First-principles data

* CeNiB$_4$ (111) surface (#139), nonmagnetic calculation: r2SCAN+rVV10 γ$_{surf}$ 2.2 J/m^2
* HeY2O3 (Ia-3), no spin: DFT (r2SCAN) mass density 4.98 g/cm^3, atomization energy per atom 5.90 eV atom⁻¹
* Ga$_2$SiTe (#122): r2SCAN+rVV10 E$_b$ (hydrogenic donor) 27.9 meV, a$_B$* of a hydrogen-like donor 17.5 Å, static relative permittivity ε$_r$ screening a point charge 14.5
* Mg$_{15}$PtHf$_8$O$_{32}$ (#1): DFT (r2SCAN) mass density 5.81 g/cm^3, signed distance to the hull of all other phases (positive above) 123 meV atom⁻¹, atomization energy per atom 6.21 eV atom⁻¹
* triple perovskite barium cobalt niobate, neutral vacant O site (VO): DFT (r2SCAN) net moment change per monovacancy (ΔM$_{vac}$) 0.16 μB
* V (Im-3m), (100) surface: DFT (r2SCAN) γ$_{surf}$ 2.6 J/m^2; vs experimental value: V (bcc, Im-3m): mean surface energy 2.5 J/m²
* HgCd$_3$Te$_4$ (#121): DFT (r2SCAN) high-frequency dielectric constant ε$_∞$ (r2SCAN) 8.69
* monoclinic yttrium sesquioxide (#12): hybrid DFT (HSE06) calculated direct gap E$_g$^dir 5.82 eV, calculated electronic band gap E$_g$ with SOC included 5.60 eV; vs experimental value: Y2O3 (Ia-3): band gap 5.7 eV, band gap 5.6 eV (approximate value)
* HgCd$_2$O$_3$ (#166): r2SCANh magnetic moment per atom 0.0 μ_B/atom
* SrZnGe (#194): DFT (r2SCAN) ΔE$_f$ -0.6 eV atom⁻¹
* lead zirconate titanate 50/50 (#107): hybrid DFT (HSE06) calculated E$_{gap}$ 3.4 eV
* Fe5Co4 (I4/mmm), (310) surface: DFT (r2SCAN) WF 4.1 eV
* GaAlO$_3$ (#33): hybrid DFT (HSE06) calculated direct gap E$_g$^dir 5.45 eV, calculated electronic band gap E$_g$ with SOC included 5.45 eV; vs experimental value: GaAlO3 (alloy, R-3c): band gap 6.45 eV (film, XPS energy-loss onset)
* Ni(NO3)2·2H2O (P21/c), (111) surface: r2SCAN+U+rVV10 γ$_{surf}$ 0.4 J/m^2
* Zr$_8$O$_2$N$_3$ (#12): DFT (r2SCAN) surface energy of the most stable facet and termination 1.44 J/m^2, work function of the most stable termination of the lowest-energy surface 4.19 eV
* Lu$_2$TiO$_5$ (320) surface (#40): DFT (r2SCAN) γ$_{surf}$ 1.1 J/m^2
* tungsten hemiboride (#140): DFT (r2SCAN) elongation ratio of the Wulff shape 1, Wulff shape flatness 1.02, mean specific surface energy of the Wulff polyhedron 3.33 J/m^2, formation energy of a 5 nm nanoparticle 0.053 eV atom⁻¹, sphericity (Wulff construction) 0.96
* Ga3Sb(NO2)4(NO3)16 (I-4), (001) surface: r2SCAN+rVV10 (remark: perhaps lowered by a distortion) γ$_{surf}$ 0.2 J/m^2
* NiV$_{15}$Si$_8$O$_{56}$ (#146): DFT (r2SCAN) ΔE$_f$ -2.5 eV atom⁻¹
* Zn$_2$SnSiP$_4$ (101) surface (#82): r2SCAN+rVV10 (remark: may be polar) γ$_{surf}$ 1.2 J/m^2
* Ag$_2$InGaO$_4$ (#10): hybrid DFT (HSE06) calculated E$_{gap}$ 1.7 eV
* Pr$_3$CBr$_5$ (#2): hybrid DFT (HSE06) (remark: 4f levels left out) calculated direct gap E$_g$^dir 0.93 eV, calculated electronic band gap E$_g$ with SOC included 0.87 eV
* Y30Zr6PN35 (Cm), no spin: DFT (r2SCAN) ΔE$_f$ -1.9 eV atom⁻¹
* CuNbO$_3$ (#161), ion: O, by: vacancy, directions: 3: r2SCAN+U (on a learned potential's structures, which DFT didn't relax again where its forces were small, with any size correction from that potential's own relaxations) 3D percolation barrier for vacancy-mediated O migration 0.62 eV
* Nb$_5$Os (#65): DFT (r2SCAN) mass density 10.57 g/cm^3, signed distance to the hull of all other phases (positive above) -7 meV atom⁻¹, atomization energy per atom 6.94 eV atom⁻¹, N(E$_F$) 0.66 per eV per atom
* V$_3$MnIr$_4$ (111) surface (#65): DFT (r2SCAN) WF 4.6 eV
* ErNi2Al3 (#191): DFT (r2SCAN) mean atomic volume 15 Å3/atom
* Ti2C (Fd-3m), interstitial He: DFT (r2SCAN) He–host binding energy for a single guest atom -2.13 eV, change in cell volume induced by one extra helium atom 3.5 Å3, change in the cell's net magnetic moment due to a single helium interstitial 0.00 μB
* Y$_2$AgSe (111) surface (#63): DFT (r2SCAN) WF 3.2 eV
* TiMo7S16 (Cm): r2SCAN+D4 magnetic moment per atom 0.0 μ_B/atom
* La$_{16}$Ga$_{15}$SbO$_{48}$ (#148): hybrid DFT (HSE06) calculated E$_{gap}$ 2.9 eV
* Hg3TeSe2 (Cc): DFT (r2SCAN) bulk modulus B$_0$ 46 GPa